DFT results

Within rVV10, Mg3NCl2I (Pm) (remark: doubtful) is found to have a mh* (harmonic average over directions) of 0.660 m0.

Pb3Cd2S2Se3 (R3m) was studied in DFT (r2SCAN), where its V/N equals 25.6 Å^3/atom.

Nb3Mo5 (C2) was studied in DFT-PBEsol, where its DOS within ~0.2 eV of EF equals 0.522 states/eV per atom, its Voigt–Reuss–Hill shear modulus equals 98.99 GPa, its Hill-averaged Young's modulus equals 261.5 GPa, its VRH Poisson's ratio equals 0.321, its polycrystalline longitudinal sound velocity equals 6.187 km s⁻¹ and its transverse wave speed cT in a polycrystalline solid equals 3.178 km s⁻¹.

Measurements on In (I4/mmm) find a band gap of 0 eV (a metal, no gap). In (I4/mmm) was studied in PBEsol+D3, where its calculated bandgap energy equals 0.00 eV.

SrLaPSe (R3m) (+1.6% biaxial strain in the (0001) plane, other dimensions held) was studied in DFT-PBEsol, where its lowest optical-branch frequency at the BZ center (negative for an imaginary mode) equals 91.82 1/cm.

In4GaAlAs6 (P3m1) was studied in DFT-PBEsol, where its C44 equals 23.96 GPa, its VRH Poisson's ratio equals 0.290, its estimated Vickers hardness (empirical correlation) equals 4.358 GPa, its polycrystalline longitudinal sound velocity equals 4.298 km s⁻¹, its transverse wave speed cT in a polycrystalline solid equals 2.337 km s⁻¹ and its Debye temperature from elastic constants equals 260.9 K.

Ti2RuB2 (P4/mbm) was studied in DFT-PBEsol, where its V/N equals 10.7 Å^3/atom.

Within DFT (r2SCAN), ZnZr2N (R-3m) is found to have a DOS within ~0.2 eV of EF of 0.463 states/eV per atom, a mean Fermi speed of 4.006 10⁵ m/s, a polarization-averaged intraband plasma energy of 3.917 eV, a ħω_p,ab of 4.156 eV, a Drude plasma energy ħω_p along the c axis of 3.389 eV and a mean ρ0 × λ over crystal directions of 15.71 10⁻¹⁶ Ω m².

Within DFT (r2SCAN), Pd2In3 (P-3m1) (uniaxially strained by -2% along [11-20]) (remark: doubtful: the k-mesh, or the interpolation on it, may be too coarse; without LO-TO splitting) is found to have a highest-frequency Γ mode without LO–TO splitting of 179 1/cm.

Al2SiGeTe6 (Cm) was studied in rVV10, where its mh* (harmonic average over directions) equals 0.381 m0, its Voigt–Reuss–Hill shear modulus equals 14.50 GPa, its Hill-averaged Young's modulus equals 37.23 GPa, its frequency of the highest optical mode at Γ in the computed cell equals 372.4 1/cm, its enthalpy of mixing ΔH_mix from the C2/m end members AlSiTe3 and AlGeTe3 equals 1.855 meV per atom and its VRH Poisson's ratio equals 0.284.

CaSe2 (Cmcm) was studied in DFT-PBEsol, where its V/N equals 25.7 Å^3/atom.

HfPdCuGa (F-43m) was studied in DFT (r2SCAN), where its formation enthalpy equals -0.52 eV per atom.